HSE predicts that VCr2S6 in P-31m, no. 162 has a magnetic moment of 0.58 μ_B/atom. PBEsol+SOC gives Sr2CrO2Cl2 in I4/mmm (on the lattice of Sr2CoO2Cl2) a magnetic moment of 0.57 μ_B/atom. GGA-PBEsol gives NiO in R-3m, no. 166 ([1-100] axis strained by -3%, remaining dimensions unchanged) a magnetic moment of 0.00 μ_B/atom. HISS predicts that CoNi3F4Br4 in Cm, no. 8 (remark: not the ground state) has a magnetic moment of 0.75 μ_B/atom. rev-vdW-DF2 gives Mn2CoZn in P4mm a magnetic moment of 1.63 μ_B/atom. r2SCAN+SOC predicts that WIrTiAl in F-43m has a magnetic moment of 0.42 μ_B/atom. r²SCAN gives EuNiGe3 in I4mm, no. 107 a magnetic moment of 1.36 μ_B/atom. When it is measured, the saturation moment per atom is 1.4 μB (BaNiSn3-type tetragonal, single crystal, in a saturating field, 1.8 K, single-crystal magnetisation). LDA predicts that Ru2Rh2Co in Immm, no. 71 has a magnetic moment of 0.13 μ_B/atom. r²SCAN predicts that Gd3AlO in P-4m2, no. 115 has a magnetic moment of 0.00 μ_B/atom. r2SCAN+rVV10 predicts that Fe2CoPtNi2 in P4mm, no. 99 has a magnetic moment of 1.58 μ_B/atom. GGA-PBEsol gives 1T-VSe2 (-1.6% isotropic strain within the (0001) plane) a magnetic moment of 0.11 μ_B/atom. r²SCAN predicts that Co2Fe in C2/c, no. 15 (uniaxial strain ε = -1.2% along [010]) has a magnetic moment of 2.04 μ_B/atom.